DFT results

We ran DFT (PBEsol) on the fcc Rh (311) surface (9.1 Å film) and found that its mean distance to the nearest neighbour is 2.597 Å, its distance between the film's outermost nuclei is 7.672 Å and its shortest distance between two atoms is 2.586 Å.
We ran DFT (PBEsol) on the In$_{4}$AlP$_{3}$Sb$_{2}$ (11$\bar{2}$0) surface (#160) (6.4 Å film) and found that its mean distance to the nearest neighbour is 2.537 Å, its distance between the film's outermost nuclei is 5.262 Å and its shortest distance between two atoms is 2.316 Å.
We ran EAM (force field) on Fe$_{7}$CoNi$_{6}$ (#123) and found that its elastic constant C44 is 100.4 GPa and its Poisson's ratio (Hill average) is 0.337.
When the (11-20) surface plane of rhombohedral thallium vanadium carbide TlVC2 (R3m, rhombohedral) (film 7.0 angstroms in thickness) is calculated with DFT (PBEsol), the calculated band gap is 0.2 eV.
We ran r2SCAN+rVV10 on Ni substituting for Zn (site 2 of 2) in MgZn2O3 (Cmc21) (1 in 8) (remark: doubtful) and found that its calculated widest gap near the Fermi level is 0.893 eV. When MgZn2O3 (alloy, P63mc) is measured, the band gap is 3.99 eV (film, optical transmission).
When Li$_{4}$As$_{3}$PSe$_{8}$ (#8) is calculated with PET-OMat-S (machine-learned potential), the bulk modulus is 19 GPa.
When Sr2HfRuO6 (#87) is calculated with LAK, the density of states within about 0.4 eV of the Fermi level is 0.246 states/eV per atom, the spin polarisation near the Fermi level is -99.86 % and the largest spin moment on one atom is 1.504 μB.
When a neutral Sb antisite on the Sn site in CdSnSb$_{2}$ (#156) (36-atom cell) is calculated with DFT (PBEsol), the density of states within about 0.4 eV of the Fermi level is 0.314 states/eV per atom.
When MgRh6As4 (P-6m2) is calculated with DFT (PBEsol), the lattice constant a is 7.248 Å and the lattice constant c is 3.612 Å. Experimentally, it has a = 7.271, c = 3.612 Å (diffraction).
When a Zn substitutional on Al in GaAlSb$_{2}$ (#160) (1 in 7) is calculated with revPBE (remark: doubtful: it includes the strain energy of another functional's geometry), the substitution energy is 0.5 eV.
When MnNiAs$_{2}$O$_{6}$ (#160) is calculated with rSCAN, the magnetic moment is 0.5 μB/atom.
When a Ga substitutional on Si in Mg$_{2}$SnSiN$_{4}$ (#82) (1 in 4) is calculated with DFT (PBEsol), the lattice constant a is 4.711 Å, the lattice constant c is 8.963 Å, the mean distance from the doped site to its 4 nearest neighbours is 1.934 Å and the change in volume per atom is 1.895 %.
When Ga$_{2}$YAl$_{2}$N$_{5}$ (#8) is calculated with DFT (PBEsol), the volume is 10 Å³/atom.
When the PtPdGe$_{2}$ (100) surface (#31) (7.3 Å film) is calculated with DFT (PBEsol), the work function is 4.7 eV.
When eta-AuSn$_{4}$ (#68) is calculated with DFT (PBE), the lattice constant a is 6.670 Å, the lattice constant b is 11.96 Å and the lattice constant c is 6.553 Å. As measured, it has a = 6.547, b = 11.757, c = 6.496 Å (X-ray diffraction, on the paper's own axes).
We ran HSE06@PBE on the YSeH (11$\bar{2}$0) surface (#187) (7.6 Å film) and found that its ionization potential is 5.4 eV.